formula	space group	method	remark	result	measured
L12 TiNi3	Pm-3m	DFT-PBE	-	Poisson's ratio from the Hill-averaged bulk and shear moduli 0.290; speed of sound (longitudinal, polycrystalline) 6.301 km s⁻¹; transverse sound velocity v_t of the polycrystalline aggregate 3.429 km s⁻¹; elastic Debye temperature θ_D 501.0 K	-
ZB InP	-	DFT-PBEsol	-	Poisson's ratio from the Hill-averaged bulk and shear moduli 0.292; speed of sound (longitudinal, polycrystalline) 4.772 km s⁻¹; transverse sound velocity v_t of the polycrystalline aggregate 2.588 km s⁻¹; elastic Debye temperature θ_D 292.5 K	Poisson's ratio = 0.36, longitudinal speed of sound = 5.13 km/s (zincblende, 300 K), transverse speed of sound = 3.1 km/s, Debye temperature = 321 K (zincblende, 0 K)
B2 YIn	Pm-3m	DFT-r2SCAN	-	Poisson's ratio from the Hill-averaged bulk and shear moduli 0.332	-
tetragonal AlRhRuTi	P4mm	DFT-r2SCAN	-	Poisson's ratio from the Hill-averaged bulk and shear moduli 0.282; speed of sound (longitudinal, polycrystalline) 6.671 km s⁻¹; transverse sound velocity v_t of the polycrystalline aggregate 3.679 km s⁻¹; elastic Debye temperature θ_D 507.5 K	-
Ge5C3	P-43m	GFN1-xTB (tight binding)	-	Poisson's ratio from the Hill-averaged bulk and shear moduli 0.267; empirical Vickers hardness estimate 10.04 GPa; speed of sound (longitudinal, polycrystalline) 6.219 km s⁻¹; transverse sound velocity v_t of the polycrystalline aggregate 3.506 km s⁻¹; elastic Debye temperature θ_D 467.6 K	-
face-centered cubic Sc	-	DFT-r2SCAN	-	Poisson's ratio from the Hill-averaged bulk and shear moduli 0.341; speed of sound (longitudinal, polycrystalline) 5.139 km s⁻¹; transverse sound velocity v_t of the polycrystalline aggregate 2.526 km s⁻¹; elastic Debye temperature θ_D 287.9 K	Sc (P63/mmc): Poisson's ratio = 0.279 (polycrystal, 295 K), longitudinal speed of sound = 5.57 km/s, transverse speed of sound = 3.07 km/s; Sc (phase not stated): Debye temperature = 360 K (low temperature limit)
rocksalt TiN	Fm-3m	DFT (LDA)	-	Poisson's ratio from the Hill-averaged bulk and shear moduli 0.240; speed of sound (longitudinal, polycrystalline) 10.28 km s⁻¹; transverse sound velocity v_t of the polycrystalline aggregate 6.012 km s⁻¹; elastic Debye temperature θ_D 951.6 K	Poisson's ratio = 0.19 (polycrystal, 298 K), longitudinal speed of sound = 9.4 km/s (Brillouin scattering), transverse speed of sound = 5.72 km/s (Brillouin scattering), Debye temperature = 636 K (B1, calorimetric, computed per mole of metal atoms, not per mole of all atoms, low-temperature specific heat)
orthorhombic PdPtCo2	Pmmm	DFT-PBE	-	Poisson's ratio from the Hill-averaged bulk and shear moduli 0.292; speed of sound (longitudinal, polycrystalline) 4.979 km s⁻¹; transverse sound velocity v_t of the polycrystalline aggregate 2.700 km s⁻¹; elastic Debye temperature θ_D 377.6 K	-
CsCl-type CuY	-	DFT-PBEsol	-	Poisson's ratio from the Hill-averaged bulk and shear moduli 0.298; speed of sound (longitudinal, polycrystalline) 4.495 km s⁻¹; transverse sound velocity v_t of the polycrystalline aggregate 2.411 km s⁻¹; elastic Debye temperature θ_D 295.0 K	Poisson's ratio = 0.3 (from measured elastic constants); CuY (Pnma): Debye temperature = 260 K (calorimetric, calorimetry 2-80 K)
cubic Ti2CoFe	Fm-3m	DFT-r2SCAN	doubtful	Poisson's ratio from the Hill-averaged bulk and shear moduli 0.255; speed of sound (longitudinal, polycrystalline) 6.379 km s⁻¹; transverse sound velocity v_t of the polycrystalline aggregate 3.660 km s⁻¹; elastic Debye temperature θ_D 511.6 K	-
cubic Ru3Fe	Pm-3m	DFT-PBEsol	-	Poisson's ratio from the Hill-averaged bulk and shear moduli 0.246; speed of sound (longitudinal, polycrystalline) 6.763 km s⁻¹; transverse sound velocity v_t of the polycrystalline aggregate 3.927 km s⁻¹; elastic Debye temperature θ_D 556.5 K	-
rocksalt InN	-	DFT-PBEsol	-	Poisson's ratio from the Hill-averaged bulk and shear moduli 0.255; speed of sound (longitudinal, polycrystalline) 6.110 km s⁻¹; transverse sound velocity v_t of the polycrystalline aggregate 3.502 km s⁻¹; elastic Debye temperature θ_D 498.4 K	InN (P63mc): Debye temperature = 674 K (300 K)
Ge-I	-	optB86b-vdW	-	Poisson's ratio from the Hill-averaged bulk and shear moduli 0.220; speed of sound (longitudinal, polycrystalline) 4.811 km s⁻¹; transverse sound velocity v_t of the polycrystalline aggregate 2.882 km s⁻¹; elastic Debye temperature θ_D 329.4 K	Poisson's ratio = 0.26 (diamond, 300 K), longitudinal speed of sound = 5.41 km/s, transverse speed of sound = 3.1 km/s (293 K), Debye temperature = 360 K (diamond type)
tetragonal Mn2PtNi	I4/mmm	DFT-PBE	not the ground state	Poisson's ratio from the Hill-averaged bulk and shear moduli 0.341; speed of sound (longitudinal, polycrystalline) 4.533 km s⁻¹; transverse sound velocity v_t of the polycrystalline aggregate 2.229 km s⁻¹; elastic Debye temperature θ_D 309.9 K	-
cubic Ag2Mg	Fd-3m	EAM (force field)	-	Poisson's ratio from the Hill-averaged bulk and shear moduli 0.344; speed of sound (longitudinal, polycrystalline) 4.114 km s⁻¹; transverse sound velocity v_t of the polycrystalline aggregate 2.007 km s⁻¹; elastic Debye temperature θ_D 249.2 K	-
Ba	Im-3m	DFT-PBEsol	-	Poisson's ratio from the Hill-averaged bulk and shear moduli 0.222; speed of sound (longitudinal, polycrystalline) 2.122 km s⁻¹; transverse sound velocity v_t of the polycrystalline aggregate 1.269 km s⁻¹; elastic Debye temperature θ_D 107.9 K	Poisson's ratio = 0.28 (A2, 298 K), longitudinal speed of sound = 2080 m/s (295 K), transverse speed of sound = 1.28 km/s, Debye temperature = 110 K (compiled low-temperature limit)